Computed values

Formula & Symmetry & Case & experiment & Theory & Result \\
\hline
K2Ag2TiSe4 & C222 & - & - & DD-r²SCANH+SOC & computed E_g^dir 2.930 eV \\
La4Ti3O12 & R-3 & +2.25% biaxial strain in the (0001) plane & - & DFT-PBEsol & static relative permittivity 106 \\
tetragonal PdSc2Mg2 & I4/mmm, No. 139 & - & - & PET-OMAD-S (machine-learned potential) & volume 21 Å3/atom \\
rhombohedral SnMg4Se2Te3 & R3m, No. 160 & -1% biaxial strain in the (0001) plane & - & DFT-PBEsol & volume 24 Å3/atom \\
kotulskite (PdTe) & - & -1.2% biaxial strain in the (10-10) plane & unstrained PdTe (NiAs-type hexagonal, P63/mmc): resistivity = 61.7 μΩ cm (single crystal, 300 K, four-probe resistivity) & DFT (r2SCAN) & intrinsic resistivity at 300 K 27 micro-ohm cm \\
tetragonal In5N4Sb & I-4, No. 82 & - & - & DFT-PBEsol & bulk elastic modulus 103 GPa \\
monoclinic CdSbP & C2, No. 5 & +1.5% uniaxial strain along [100] & - & MACE-MPA-0 (machine-learned potential) & volume 28 Å3/atom \\
Ba3As2P4N8O6 & P-1 & +2.4% uniaxial strain along [001], other dimensions held & - & DFT (r2SCAN) & nearest-neighbor distance averaged over all atoms 1.758 Å; smallest first-neighbour distance of barium 2.739 Å; longest Ba bond length in the first coordination shell 3.244 Å \\